DFT results

We ran revTPSS on Ca2PoTe (P4/mmm, tetragonal) and found that its mean atomic volume is 33.6 Å³/atom.
We ran MACE-MPA-0 (machine-learned potential) on Sc4Pd3PtZn2 (Cm, monoclinic) and found that its aggregate shear-wave velocity VS is 1.915 km s⁻¹ and its θD^el is 243.3 K.
We ran hybrid DFT (HSE06) on CuHg2InSe4 (I-4, tetragonal) and found that its mean atomic volume is 27.2 Å³/atom.
When InAl4BP6 (P3m1, trigonal) (lattice fixed to that of InAl4BAs6) is calculated with WC, the computed band gap is 0.25 eV.
When SrTeSO6 (R3, rhombohedral) is calculated with rVV10, the formation energy is -1.43 eV per atom.
We ran DFT (PBEsol) on InB3N4 (Cm, monoclinic) and found that its softest optical mode frequency at q = 0 (negative if unstable) is 156.4 cm^-1.
When LaAl4 (I4/mmm, tetragonal) is calculated with DFT (PBEsol), the ρ is 3.950 g/cm³, the mean distance to the closest neighbouring atom is 2.734 Å, the lattice parameter along the a axis is 4.282 Å, the lattice parameter c is 11.32 Å and the average of the 16 shortest interatomic distances from the La site is 3.417 Å. In experiments on it, the density is 4.08 g/cm³ (tetragonal, X-ray density) and a = 4.43 Å (BaAl4 type).
We ran DFT (r2SCAN) on Ga3Al2N3Sb2 (R3m, rhombohedral) and found that its formation energy is -0.39 eV per atom.
We ran LAK on Y6Al2N (Fm-3m) and found that its density of states within about 0.2 eV of the Fermi energy is 0.877 states/eV per atom.
We ran DFT (r2SCAN) on Y2Cu3Al (Cm, monoclinic) and found that its formation energy is -0.34 eV per atom.
When GaSnSe3 (P-31m) (+1.5% biaxial strain in the (0001) plane) is calculated with HSE06+D3(BJ), the computed band gap is 0.40 eV.
We ran DFT (r2SCAN) on Al4Ga2Sb5As (R3, rhombohedral) and found that its harmonic mean of the directional hole effective masses is 0.191 mₑ, its ω_max(Γ) of the simulation cell is 327.3 cm^-1 and its E_mix (ref. Al2GaSb3 and Al2GaAs3, both R3) is 3.409 meV atom⁻¹.
We ran HSE06+BSE on Na2CaGeCl6 (R3, rhombohedral) (under an applied pressure of 2 GPa) and found that its binding energy of the lowest Q = 0 exciton is 0.805 eV, its excitation energy of the lowest-lying bright excitonic state is 4.287 eV and its refractive index at λ = 589 nm from the Bethe–Salpeter equation is 2.036.
We ran hybrid DFT (HSE06) on AgMn2GaTe4 (I-42m, tetragonal) (lattice fixed to that of AgZn2GaTe4) and found that its magnetic moment per atom is 1.25 μB per atom.
We ran optB88-vdW on PbAs2Te4 (R-3m, rhombohedral) and found that its formation energy is -0.11 eV per atom.
We ran WC on Ba2AlNbO6 (Fm-3m) (+1.2% uniaxial strain along [111]) and found that its computed band gap is 2.96 eV.
When ZrSnPtS6 (P3m1) is calculated with r2SCAN+D3(BJ), the mean atomic volume is 21.4 Å³/atom.
We ran DFT (PBEsol) on ordered ScZr0.5Ti0.5Au4 (I4/mmm, tetragonal) and found that its density of states within about 0.4 eV of the Fermi energy is 0.425 states/eV per atom, its spin polarisation near the Fermi level is 11.86 %, its Hill shear modulus is 50.59 GPa, its E_VRH is 136.9 GPa, its elastic stiffness coefficient c11 is 280.3 GPa and its elastic stiffness coefficient c12 is 57.71 GPa.
When NaLiCdTiO4 (I-4, tetragonal) (-3% isotropic strain within the (001) plane) is calculated with CHGNet 0.3.0 (machine-learned potential), the strain energy is 3.459 meV atom⁻¹ and the average in-plane stress (tensile positive) is -1.364 GPa.
When PtNiB2 (Pmn2_1, orthorhombic) is calculated with PET-OMat-S (machine-learned potential) (remark: without LO-TO splitting), the highest optical phonon frequency at Γ is 686 cm^-1.
We ran DFT (r2SCAN) on ordered SrLuCuSe1.5S1.5 (Cm, monoclinic) and found that its softest optical mode frequency at q = 0 (negative if unstable) is 52.47 cm^-1, its mean electronic dielectric constant ε∞ is 6.388 and its orientationally averaged refractive index in the long-wavelength limit is 2.527.
We ran DFT (PBEsol) on InGa2Ge (P4/mmm, tetragonal) and found that its formation energy is 0.10 eV per atom.
When ordered Si0.5Ge0.5C (P-4m2, tetragonal) is calculated with PET-OMAD-S+D3(BJ) (machine-learned potential), the mean atomic volume is 10.9 Å³/atom.
We ran HSEsol on Cd2Be3S3Se2 (Imm2, orthorhombic) and found that its me* is 0.23 mₑ.
We ran DFT (PBEsol) on La2YFe3Si6 (C2/m) (+1.12% shear strain between [100] and [010]) and found that its computed band gap is 0.00 eV.
When Ta3Ru (P4/mmm) is calculated with DFT (r2SCAN), the basal-plane resistivity due to electron-phonon scattering at 300 K is 6.955 μΩ·cm, the c-axis electron-phonon resistivity at 300 K is 12.28 μΩ·cm, the total EPC strength λ is 0.203 and the electron mean free path at 300 K is 17.20 nm.
We ran hybrid DFT (HSE06) on ordered GeSe0.5Te0.5 (R3m, rhombohedral) (ε_[1-100] = -1.5%, uniaxial) and found that its computed band gap is 0.29 eV.
We ran DFT (r2SCAN) on monoclinic gallium(III) oxide (+2% isotropic strain within the (001) plane) and found that its mean atomic volume is 10.8 Å³/atom. Measurements on unstrained Ga2O3 (C2/m) find a volume of 10.44 Å³/atom (273 K, diffraction).
When MgHgBeS3 (Imm2, orthorhombic) is calculated with HSEsol+SOC, the mean atomic volume is 20.0 Å³/atom.
We ran DFT-LDA on Cd3As2O8 (P-1) and found that its me* is 0.29 mₑ.
We ran PET-MAD-S 1.6 (machine-learned potential) on ZnP2 (Pna21) and found that its compression modulus is 71 GPa. In the lab, ZnP2 (P41212) shows a bulk modulus of 63.6 GPa (single crystal, ultrasonic velocities).
When SnGeC3Si (Cm, monoclinic) is calculated with DFT (r2SCAN) (remark: doubtful: the cell and its end members may not have kept one structure), the E_mix (ref. SnGe4Si and SnC4Si, both Cm) is 41.89 meV atom⁻¹.